Computed values

According to DFT (PBEsol), Fe (space group Fm-3m, No. 225) (remark: doubtful) has a lattice parameter a of 3.403 Å, a theoretical density of 9.415 g/cm3, an average distance from each atom to its closest neighbor of 2.406 Å and a shortest interatomic distance of 2.406 Å. Measurements on Fe (Fm-3m) find a = 3.577 Å (nanostructure). Measurements on Fe (cubic) find a density of 7.86 g/cm³ (293 K). At the r²SCAN-L level, As incorporated on the Al sublattice in 3R-AlCuO2 (1-in-7 replacement) (remark: doubtful: it includes the strain energy of another functional's geometry) shows a ΔE_sub of 7.17 eV. According to r²SCAN-L, In substituting for Si (site 1 of 5) in VCo2NiSi5 (space group P3m1) (1 in 20) (remark: doubtful: it includes the strain energy of another functional's geometry) has a ΔE_sub of 1.41 eV. According to rev-vdW-DF2, the (001) surface of ScPtAg (space group P4/nmm) (8.7 Å film) has a vacuum work function of 4.87 eV. At the PET-MAD-S 1.6 (machine-learned potential) level, MgCaLiNaBr6 (space group R3, No. 146) shows a C44 of 14.73 GPa, a maximum phonon frequency at Γ (simulation cell) of 251.7 cm^-1, an energy relative to the composition-weighted average of Li2CaMgBr6 and Na2CaMgBr6 in their R3 forms of 6.452 meV atom⁻¹, a Poisson's ratio ν_H in the Hill approximation of 0.283, a v_L (polycrystal) of 3.437 km/s and a transverse sound velocity v_t of the polycrystalline aggregate of 1.891 km/s. At the r²SCAN+D3(BJ) level, the (110) surface of TiPtO4 (space group I41md) (13.8 Å film) shows an electron affinity χ of 6.45 eV. At the r²SCAN+rVV10 level, the (101) facet of intermetallic Ti2TaCo3 (space group P4/mmm, No. 123) (slab thickness = 8.2 Å) shows a vacuum work function of 3.86 eV. According to DFT (PBEsol), Ag incorporated on the Pd sublattice (13-fold site) in palladium tin telluride Pd6Sn2Te (space group P-62m, No. 189) (1-in-18 replacement) has a D(E) averaged from about 0.4 eV below to about 0.4 eV above E_F of 0.361 states/eV per atom. At the DFT (PBEsol) level, Lu incorporated on the Ba sublattice in NiAs-type BaO (space group P6_3/mmc, No. 194) (1-in-18 replacement) (remark: doubtful) shows a ΔE_sub of -0.49 eV. According to OFR2, intermetallic Pd3In (space group P6_3/mmc, No. 194) (remark: doubtful: it includes the strain energy of another functional's geometry) has a ΔE_f of -0.44 eV/atom. When Pd3In (I4/mmm) is measured, the formation enthalpy is -212.6 kJ/mol, or -0.5509 eV/atom (powder, 320 K, liquid-tin solution calorimetry). According to hybrid DFT (HSE06), Cd5ZnS5Te (space group P3m1) has a calculated energy gap between occupied and unoccupied states of 0.591 eV. According to DFT (PBEsol), ordered In2Se0.25S0.75 (space group Cm, No. 8) has a D(E) averaged from about 0.4 eV below to about 0.4 eV above E_F of 0.273 states/eV per atom, a maximum phonon frequency at Γ (simulation cell) of 193.8 cm^-1 and an energy relative to the composition-weighted average of In2Se and In2S in their Cmcm forms of 2.692 meV atom⁻¹.